crystal, symmetry, experimental value, theory, remark, volume [Å³ per atom]
NiCo2Pd, "P3m1, #156", -, EAM (force field), -, 12.2
NaHCl2, "Pnnm, #58", -, PET-MAD-S 1.6+D3(BJ) (machine-learned potential), -, 20.1
Ti2VSi2Ge, "Cmmm, #65", -, r2SCAN+rVV10, -, 14.2
AgAl8, "I4/mmm, #139", -, r2SCAN+SOC, -, 16.1
SrCuO2, Cmmm, -, HSE12s+SOC, -, 13.0
LaS2 (lanthanum disulfide), "Immm, #71", LaS2 (Pnma): volume = 22.93 Å³/atom (diffraction), hybrid DFT (HSE06), -, 26.4
YScPd2, Fm-3m, -, SevenNet-l3i5 (machine-learned potential), -, 20.1
CuTa2O6 (copper(II) tantalate), "P-1, #2", -, hybrid DFT (HSE06), not the ground state, 12.6